rhombohedral Ga$_{3}$BiO$_{7}$ (R3m, no. 160) | SevenNet-0 (machine-learned potential) | volume: 13 Å³/atom
cubic AuCd$_{3}$ (Pm-3m, no. 221) | SevenNet-0 (machine-learned potential) | volume: 21 Å³/atom; vs observed: AuCd3 (P63cm): volume = 20.38 Å³/atom (diffraction)
cubic Si$_{3}$C$_{5}$ (P-43m, no. 215) | PBE | volume: 9 Å³/atom
tetragonal hafnium silicon selenide (P4/nmm, no. 129) | PBEsol | volume: 18 Å³/atom; vs observed: volume = 18.27 Å³/atom (diffraction)
orthorhombic TlTaS$_{3}$ (Pnma, no. 62) | r2SCAN | volume: 24 Å³/atom; vs observed: volume = 22.97 Å³/atom (diffraction)
tetragonal diplatinum silicide | PET-OMat-S (machine-learned potential) | volume: 16 Å³/atom; vs observed: volume = 15.49 Å³/atom (diffraction)
hexagonal indium(III) nitride | PET-MAD-S 1.6 (machine-learned potential) | volume: 16 Å³/atom; vs observed: volume = 15.39 Å³/atom (diffraction)
orthorhombic PdCuSn$_{2}$ (Pnnm, no. 58) | PET-OMat-S (machine-learned potential) | volume: 20 Å³/atom
trigonal Ga$_{2}$NP (P3m1, no. 156) | PBEsol | volume: 16 Å³/atom
tetragonal ordered Si$_{0.5}$Ge$_{0.5}$C (P4/mmm, no. 123) | r²SCAN+rVV10 | volume: 9 Å³/atom
orthorhombic lanthanum scandium oxide | MACE-MPA-0 (machine-learned potential) | volume: 14 Å³/atom; vs observed: volume = 13.31 Å³/atom (diffraction)
MoSTe (P63mc) | SevenNet-l3i5+D3(BJ) (machine-learned potential) | volume: 20 Å³/atom
monoclinic zirconium triselenide (P2$_{1}$/m, no. 11) | PBE+D3(BJ) | volume: 23 Å³/atom; vs observed: volume = 23.74 Å³/atom (diffraction)
tetragonal ordered Zr$_{0.2}$Ti$_{0.8}$N (I4/m, no. 87) | r2SCAN | volume: 10 Å³/atom
layered hexagonal AlN (P63/mmc) | PBE | volume: 10 Å³/atom; vs observed: AlN (P63mc): volume = 10.43 Å³/atom (diffraction)
monoclinic Mo$_{2}$SbS$_{2}$ (P2$_{1}$/m, no. 11) | PBEsol | volume: 18 Å³/atom; vs observed: volume = 18.68 Å³/atom (diffraction)
WGeSi (Cmcm) | PBE | volume: 15 Å³/atom
AsP3 (R-3m) | LDA | volume: 17 Å³/atom
ScGa2Al3N6 (C2/m) | PET-MAD-S 1.6 (machine-learned potential) | volume: 9 Å³/atom
monoclinic Cd$_{4}$S$_{2}$TeSe (Pm, no. 6) | Stillinger-Weber (force field) | volume: 28 Å³/atom
monoclinic Cu$_{2}$SO$_{5}$ (C2/m, no. 12) | MACE-MPA-0 (machine-learned potential) | volume: 12 Å³/atom; vs observed: volume = 11.94 Å³/atom (diffraction)
InAlAsSb (P3m1) | PET-OMat-S (machine-learned potential) | volume: 30 Å³/atom
orthorhombic AgGaSeS (I2$_{1}$2$_{1}$2$_{1}$, no. 24) | SevenNet-l3i5+D3(BJ) (machine-learned potential) | volume: 23 Å³/atom
monoclinic BiSc$_{3}$Se$_{2}$Te$_{4}$ (Pm, no. 6) | SevenNet-0 (machine-learned potential) | volume: 34 Å³/atom
cubic nickel disilicide (Fm-3m, no. 225) | GFN1-xTB (tight binding) | volume: 15 Å³/atom; vs observed: volume = 13.17 Å³/atom (diffraction)
W3Au5 (Im-3m) | LDA | volume: 16 Å³/atom
orthorhombic BaSrHfZrO$_{6}$ (Pmmm, no. 47) | PW91 | volume: 15 Å³/atom
cubic ZnCdIn$_{4}$O$_{8}$ (F-43m, no. 216) | WC | volume: 13 Å³/atom
Al3InAs4 (P-43m) | PBEsol | volume: 24 Å³/atom
cubic elemental iron (Fm-3m, no. 225) | LDA (remark: doubtful) | volume: 10 Å³/atom; vs observed: volume = 11.58 Å³/atom (diffraction)
beta-AgLi (Pm-3m, no. 221) | PET-OMat-S (machine-learned potential) | volume: 16 Å³/atom; vs observed: volume = 15.90 Å³/atom (diffraction)
cubic KNaZn$_{2}$F$_{6}$ (Fm-3m, no. 225) | SevenNet-l3i5 (machine-learned potential) | volume: 14 Å³/atom